Computed values

[G0W0+BSE] LiAs3O8 [C2/m, #12], +3% biaxial strain in (001), no Poisson relaxation: binding energy of the lowest direct exciton = 0.622 eV, energy of the lowest bright exciton = 3.497 eV, refractive index at 589 nm with excitons = 1.848
[HSE06+BSE] Mg2Ge3ZnO6 [Pm, #6]: binding energy of the lowest direct exciton = 0.531 eV, energy of the lowest bright exciton = 2.070 eV, onset of strong absorption (10 per μm) = 1.965 eV
[HSE06+BSE] Li2ZnBr2I2 [P1, #1], ε = +2% along [010], all other strain components zero: binding energy of the lowest direct exciton = 0.697 eV, energy of the lowest bright exciton = 3.845 eV, refractive index at 589 nm with excitons = 2.042
[HSE06+BSE] Br3F [Cmc21]: binding energy of the lowest direct exciton = 1.761 eV, energy of the lowest bright exciton = 1.866 eV
[HSE06+BSE] CO [Pnma, #62], at 2 GPa: binding energy of the lowest direct exciton = 3.131 eV, energy of the lowest bright exciton = 3.756 eV, refractive index at 589 nm with excitons = 1.625 [expt.: CO (P213): refractive index = 1.3 (film, at 632.8 nm, 20 K, laser interferometry)]
[HSE06+BSE] Yb2CN2O2 [P-3m1]: binding energy of the lowest direct exciton = 0.810 eV, refractive index at 589 nm with excitons = 2.058
[HSE06+BSE] Sc2Al3BN6 [R3, #146], biaxial ε∥ = +1%, (0001) plane: binding energy of the lowest direct exciton = 0.583 eV, energy of the lowest bright exciton = 4.090 eV, refractive index at 589 nm with excitons = 2.500
[HSE06+BSE] CaTiAs2O8 [P-3]: binding energy of the lowest direct exciton = 0.805 eV, reflectance at 589 nm = 12.77 %, refractive index at 589 nm = 2.112
[G0W0+BSE] ZrGeO4 [P4/nbm, #125], biaxial ε∥ = +2%, (001) plane: binding energy of the lowest direct exciton = 0.589 eV, energy of the lowest bright exciton = 4.623 eV, refractive index at 589 nm with excitons = 2.242
[HSE06+BSE] PbMgAsO4F [C2/c, #15]: binding energy of the lowest direct exciton = 0.731 eV, refractive index at 589 nm with excitons = 2.068
[HSE06+BSE] C2F6Zn [P21/c, #14], at 2 GPa: binding energy of the lowest direct exciton = 2.262 eV, energy of the lowest bright exciton = 5.071 eV, refractive index at 589 nm with excitons = 1.625
[HSE06+BSE] Si2H2Cl4 [P21/c, #14], at 6 GPa: binding energy of the lowest direct exciton = 1.085 eV, energy of the lowest bright exciton = 4.447 eV, refractive index at 589 nm with excitons = 2.051
[HSE06+BSE] beta-TeO3, -2.4% uniaxial strain parallel to [0001]: binding energy of the lowest direct exciton = 0.383 eV, refractive index at 589 nm with excitons = 2.180
[HSE06+BSE] C3H5AuClN [P21/m]: binding energy of the lowest direct exciton = 1.755 eV, energy of the lowest bright exciton = 3.268 eV, refractive index at 589 nm with excitons = 1.886
[HSE06+BSE] SrCaS2O8 [R-3, #148], -1.6% uniaxial strain parallel to [0001]: binding energy of the lowest direct exciton = 1.143 eV, refractive index at 589 nm with excitons = 1.711
[HSE06+BSE] C14H12Cl6Si2 [P-1, #2]: binding energy of the lowest direct exciton = 1.905 eV, energy of the lowest bright exciton = 4.327 eV, refractive index at 589 nm with excitons = 1.842
[HSE06+BSE] YSbO4 [I41/amd]: binding energy of the lowest direct exciton = 0.892 eV, energy of the lowest bright exciton = 3.745 eV, refractive index at 589 nm with excitons = 1.987
[HSE06+BSE] thortveitite (Sc2Si2O7) [C2/m], at 2.5 GPa: binding energy of the lowest direct exciton = 1.142 eV, energy of the lowest bright exciton = 5.916 eV, refractive index at 589 nm with excitons = 1.877 [expt.: Sc2Si2O7 (thortveitite, C2/m) at ambient pressure: refractive index = 1.809 (single crystal, at 589 nm, greatest principal value)]
[G0W0+BSE] KPF6 [R-3, #148], [0001]–[11-20] shear strain: +5.4%: binding energy of the lowest direct exciton = 3.047 eV, energy of the lowest bright exciton = 10.75 eV, refractive index at 589 nm with excitons = 1.379
[HSE06+BSE] quartz-type GeO2, -0.75% uniaxial strain parallel to [1-100]: binding energy of the lowest direct exciton = 0.757 eV, refractive index at 589 nm with excitons = 1.776 [expt.: unstrained GeO2 (quartz, P3121): refractive index = 1.735]
[HSE06+BSE] beta-tridymite SiO2 [P63/mmc, #194], [1-100]–[0001] shear strain: +1.2%: binding energy of the lowest direct exciton = 1.378 eV, refractive index at 589 nm with excitons = 1.496 [expt.: unstrained SiO2 (tridymite, P63/mmc): refractive index = 1.47 (mean index, high-temperature form); unstrained SiO2 (α-quartz, P3121): exciton binding energy = 0.6 eV (single crystal, approximate, absorption edge minus first exciton peak)]
[HSE06+BSE] ZnTa2O6 [C2], -2.4% biaxial strain in the (001) plane: binding energy of the lowest direct exciton = 0.701 eV, energy of the lowest bright exciton = 5.264 eV, refractive index at 589 nm with excitons = 2.155
[HSE06+BSE] MgHfTiO5 [Cmc21, #36], biaxial ε∥ = +1.6%, (001) plane: binding energy of the lowest direct exciton = 1.107 eV, energy of the lowest bright exciton = 3.812 eV, refractive index at 589 nm with excitons = 2.125
[HSE06+BSE] CS2 [P42/mnm, #136], at 3 GPa: binding energy of the lowest direct exciton = 1.289 eV, energy of the lowest bright exciton = 2.171 eV